Simulation summary

[GGA-PBE] HfTi₃O₈ (#10): shortest Ti nearest-neighbour distance = 1.977 Å, distance from titanium to the furthest atom in its first coordination sphere = 1.991 Å
[DFT-LDA] TaMo₅N₆ (#12): atomic volume = 9.7 Å³ per atom
[DFT-LDA] CsKO (#216): atomic volume = 23.9 Å³ per atom
[GGA-PBE] HfWC₂ (#227): density of states within about 0.4 eV of the Fermi energy = 0.332 states/eV per atom
[GGA-PBEsol] LaLuO3 (P21/m), +1% biaxial strain in the (001) plane: distance from oxygen to the furthest atom in its first coordination sphere = 2.452 Å, lattice strain perpendicular to the (001) planes = -1.226 %
[DFT-LDA] HgZn₃S₃Te (#8) (remark: doubtful: it includes the strain energy of another functional's geometry): enthalpy of formation = -0.54 eV atom⁻¹
[GFN1-xTB (tight binding)] Ga₂AlAs₃ (#44) (remark: without LO-TO splitting): highest-frequency Γ mode without LO–TO splitting = 325 cm⁻¹
[MACE-MPA-0 (machine-learned potential)] Mg₄Ag₃Au (#229), (001)-plane biaxial strain: -2.25%: atomic volume = 18.1 Å³ per atom
[GGA-PBEsol] Sc₂InN₃ (#164), sheared by +1.2% between the [0001] and [1-100] axes: computed energy band gap = 0.41 eV
[GGA-PBE] GaY3N4 (P-43m): computed lowest direct band-gap energy E_dir = 0.423 eV
[HSE06@PBE] GaAl₅As₆ (#8): computed energy band gap = 1.77 eV
[PET-OMat-S+D3(BJ) (machine-learned potential)] In₂SeS (#187): enthalpy of formation = -0.54 eV atom⁻¹
[PET-OMAD-S (machine-learned potential)] t-hafnium(IV) oxide, (001)-plane biaxial strain: +1.5%: softest optical mode frequency at q = 0 (negative if unstable) = 60.87 cm⁻¹
[GGA-PBEsol] Nb₃Co (#223): density of states within about 0.2 eV of the Fermi energy = 0.865 states/eV per atom
[r²SCAN] WGeO₄ (#52), (010)-plane biaxial strain: -0.5%: distance from tungsten to the furthest atom in its first coordination sphere = 2.069 Å, lattice strain perpendicular to the (010) planes = 0.188 %
[PBE+D3(BJ)] SbNbBi2F2 (P-6m2): density of states within about 0.2 eV of the Fermi energy = 0.433 states/eV per atom
[GGA-PBE] GaAlO3 (R3c), +0.75% biaxial strain in the (0001) plane: computed lowest direct band-gap energy E_dir = 3.944 eV [measured: GaAlO3 (alloy, R-3c): band gap 6.45 eV (film, XPS energy-loss onset)]
[GGA-PBEsol] face-centered cubic elemental ruthenium: incompressibility = 343 GPa [measured: Ru (P63/mmc): bulk modulus 316 GPa]
[PW91] pyrite-type palladium diselenide, -1% strain applied along the [111] axis: density of states within about 0.4 eV of the Fermi energy = 0.563 states/eV per atom
[GGA-PBE] PdAu (#166), (10-10)-plane biaxial strain: +2.25%: density of states within about 0.2 eV of the Fermi energy = 0.657 states/eV per atom, Fermi-surface average of vF = 5.092 10⁵ m/s, ΔE vs. the undeformed cell = 9.765 meV atom⁻¹, half-trace of the in-plane stress tensor (compression negative) = 4.061 GPa
[rev-vdW-DF2] PbHgTe₂ (#156): atomic volume = 38.5 Å³ per atom
[GGA-PBEsol] PbAl₂SnO₆ (#121), at 10 GPa: computed energy band gap = 0.00 eV
[GW (G0W0 from PBE)] RbAuSe (#63): computed energy band gap = 2.87 eV
[GGA-PBE] InAlO₃ (#155), -2.25% (11-20) biaxial strain, out-of-plane dimension fixed: computed energy band gap = 2.59 eV